{"compound": "AlCu₂Mn Heusler alloy", "space_group": "#225", "measured": "volume = 13.17 Å³/atom (diffraction)", "method": "PBEsol", "volume [Å³/atom]": 12.5}
{"compound": "M'-type yttrium tantalate", "measured": "volume = 12.21 Å³/atom (diffraction)", "method": "LAK", "volume [Å³/atom]": 12.6}
{"compound": "wurtzite gallium nitride", "space_group": "#186", "measured": "volume = 11.52 Å³/atom (diffraction)", "method": "PBE", "volume [Å³/atom]": 11.8}
{"compound": "alpha-MnAs", "space_group": "P63/mmc", "measured": "MnAs (Pnma): volume = 16.73 Å³/atom (diffraction)", "method": "AM05", "volume [Å³/atom]": 14.6}
{"compound": "delta-yttrium sulfide", "measured": "volume = 23.57 Å³/atom (293 K, diffraction)", "method": "r²SCAN+D4", "volume [Å³/atom]": 23.7}
{"compound": "orthorhombic α-copper(I) thiocyanate", "measured": "volume = 16.53 Å³/atom (diffraction)", "method": "LDA", "volume [Å³/atom]": 15.0}
{"compound": "Th3P4-type La₃Te₄", "measured": "volume = 31.79 Å³/atom (diffraction)", "method": "optB86b-vdW", "volume [Å³/atom]": 31.7}
{"compound": "gamma-germanium nitride", "method": "revTPSS", "volume [Å³/atom]": 10.1}
{"compound": "rocksalt barium telluride", "space_group": "#225", "measured": "volume = 42.62 Å³/atom (diffraction)", "method": "vdW-DF-cx", "volume [Å³/atom]": 42.1}
{"compound": "C14 Fe₂Sc", "space_group": "#194", "measured": "Fe2Sc (Fd-3m): volume = 14.53 Å³/atom (diffraction)", "method": "MS2", "volume [Å³/atom]": 13.8}
{"compound": "orthorhombic antimony selenide", "space_group": "#62", "measured": "volume = 27.09 Å³/atom (diffraction)", "method": "r2SCAN", "volume [Å³/atom]": 29.3}
{"compound": "BaV₂O₆·H₂O", "space_group": "#19", "method": "vdW-DF3-opt2", "volume [Å³/atom]": 13.4}
{"compound": "spinel MnO₄V₂", "measured": "volume = 11.04 Å³/atom (diffraction)", "method": "LAK", "volume [Å³/atom]": 11.3}
{"compound": "rock-salt SnTe", "space_group": "Fm-3m", "measured": "volume = 31.55 Å³/atom (diffraction)", "method": "PBEsol", "volume [Å³/atom]": 31.0}
{"compound": "cadmium telluromolybdate", "space_group": "#113", "measured": "volume = 14.05 Å³/atom (diffraction)", "method": "LDA", "volume [Å³/atom]": 13.2}
{"compound": "zincblende zinc sulfide", "measured": "volume = 19.78 Å³/atom (diffraction)", "method": "PBEsol", "volume [Å³/atom]": 19.2}